Simulation summary

crystal & symmetry & system & observed & functional & remark & result \\
\hline
BInNP & P3m1, no. 156 & - & - & SCAN & without LO-TO splitting & highest zone-center phonon frequency 911 cm⁻¹ \\
Cd$_{3}$MgTe$_{5}$Zn & Cm, no. 8 & -2% biaxial strain in the (001) plane & - & r2SCAN meta-GGA & - & volume 32.9 Å³ per atom \\
Pb2Se2VO8Cl & P21 & at 2 GPa & Pb2Se2VO8Cl (P21) at ambient pressure: volume = 15.75 Å³/atom (293 K, diffraction) & r2SCAN meta-GGA & - & volume 15.2 Å³ per atom \\
hexagonal close-packed metallic lithium & - & +5.4% shear strain between [11-20] and [1-100] & - & RPBE & without LO-TO splitting & highest zone-center phonon frequency 322 cm⁻¹ \\
Co$_{2}$Fe$_{2}$Ni$_{3}$Pt & P4mm, no. 99 & - & - & GGA-PBE & - & density of states within about 0.2 eV of the Fermi level 0.688 states/eV per atom; spin polarisation near the Fermi level -51.24 %; largest spin moment on one atom 2.913 μB \\
Ga$_{4}$SSe$_{2}$Te & R3m, no. 160 & - & - & PET-OMat-S+D3(BJ) (machine-learned potential) & - & volume 24.9 Å³ per atom \\
CoFe$_{2}$Pd & Cmmm, no. 65 & - & - & EAM (force field) & - & shear modulus (Hill average) 50.08 GPa; Young's modulus (Hill average) 135.9 GPa; Poisson's ratio (Hill average) 0.356; longitudinal speed of sound in a polycrystal 4.943 km/s; transverse speed of sound in a polycrystal 2.335 km/s; elastic Debye temperature 336.9 K \\
butter of antimony & - & isolated sheet & - & GGA-PBE & doubtful & hole mass (harmonic mean over directions) 3.700 m_e \\
nickel & Fm-3m, no. 225 & - & bulk modulus = 183 GPa (isothermal) & GGA-PBE & - & bulk modulus 197 GPa \\
ordered Hg$_{0.5}$Zn$_{0.5}$Se & C2/m, no. 12 & - & - & PET-OMat-S (machine-learned potential) & doubtful: it includes the strain energy of another functional's geometry & energy relative to the P-3m1 structure 92.23 meV/atom \\
anti-bixbyite magnesium phosphide & - & - & band gap = 1.6 eV (approximate value) & HSE06 hybrid DFT & - & theoretical smallest direct gap 2.240 eV \\
Ba$_{3}$HfO$_{9}$Zr$_{2}$ & P4/mmm, no. 123 & - & - & GGA-PBE & - & density 6.770 g/cm³; mean distance to the nearest neighbour 2.278 Å; lattice constant a 4.216 Å; lattice constant c 12.65 Å; mean distance from the Zr site to its 5 nearest neighbours 2.110 Å \\
MgZnSe2 & P63mc & - & - & GGA-PBE & - & volume 25.3 Å³ per atom \\
ordered Sn$_{0.75}$Ge$_{0.25}$O$_{2}$ & C2/m, no. 12 & +1% biaxial strain in the (001) plane & - & GGA-PBE & - & hole mass (harmonic mean over directions) 1.569 m_e \\
lithium metatitanate & C2/c, no. 15 & - & - & GGA-PBE & - & mean electron effective mass 1.02 electron masses \\
half-Heusler FeSbV & - & - & - & DFT-LDA & without LO-TO splitting & highest zone-center phonon frequency 291 cm⁻¹ \\
ordered Ge$_{0.9}$Si$_{0.1}$ & I-4m2, no. 119 & - & - & GGA-PBE & - & elastic constant C44 54.12 GPa; Poisson's ratio (Hill average) 0.197; Vickers hardness (empirical estimate) 6.836 GPa; longitudinal speed of sound in a polycrystal 5.016 km/s; transverse speed of sound in a polycrystal 3.081 km/s; elastic Debye temperature 352.2 K \\
ordered AlP$_{0.25}$Sb$_{0.75}$ & Pmm2, no. 25 & - & - & DFT-LDA & - & formation energy -0.27 eV per atom \\
Ba2AlTaO6 & P4/mmm & - & - & SCAN & - & theoretical band gap 1.16 eV \\
As$_{2}$B$_{2}$GaP & Amm2, no. 38 & - & - & r2SCAN+rVV10 & - & volume 20.0 Å³ per atom \\
SnSi4C5 & P3m1 & at 6 GPa & - & r2SCAN meta-GGA & - & volume 11.1 Å³ per atom \\
ordered SnSe$_{1.25}$Te$_{0.75}$ & Pm, no. 6 & - & - & rev-vdW-DF2 & - & mean distance from the Sn site to its 6 nearest neighbours 3.070 Å \\
BrMn$_{2}$N & R-3m, no. 166 & - & - & r2SCAN meta-GGA & not the ground state & net magnetic moment 2.45 μB per atom \\
MgMnO$_{2}$ & R-3m, no. 166 & - & - & rigid-ion Morse (force field) & not the ground state & lowest optical phonon at the zone centre (negative if imaginary) 195.6 cm⁻¹ \\
CoMnNi$_{6}$ & P4/mmm, no. 123 & - & - & PET-OMat-S (machine-learned potential) & - & bulk modulus 181 GPa \\
rock salt barium selenide & Fm-3m, no. 225 & +0.75% biaxial strain in the (001) plane & unstrained BaSe (Fm-3m): volume = 35.94 Å³/atom (diffraction) & r2SCAN+D3(BJ) & - & volume 36.8 Å³ per atom \\
CoGePt$_{3}$Si$_{3}$ & Pm, no. 6 & - & - & DFT-LDA & - & density of states within about 0.2 eV of the Fermi level 0.306 states/eV per atom \\
Ga$_{2}$InN$_{6}$Sc$_{3}$ & Cm, no. 8 & - & - & MACE-MPA-0 (machine-learned potential) & - & lowest optical phonon at the zone centre (negative if imaginary) 90.85 cm⁻¹ \\
BiCd$_{2}$O$_{6}$Ta & R-3, no. 148 & -2% biaxial strain in the (0001) plane & - & HSE06@PBE & - & theoretical band gap 3.29 eV \\
CN$_{2}$Zr$_{3}$ & C2/m, no. 12 & - & - & DFT-LDA & - & density of states within about 0.4 eV of the Fermi level 0.279 states/eV per atom \\
Ca$_{3}$PbS & Pm-3m, no. 221 & at 1 GPa & - & PW91 & - & volume 29.6 Å³ per atom \\
gallium(III) nitride & - & isolated sheet & - & GGA-PBE & - & ionization potential 5.30 eV \\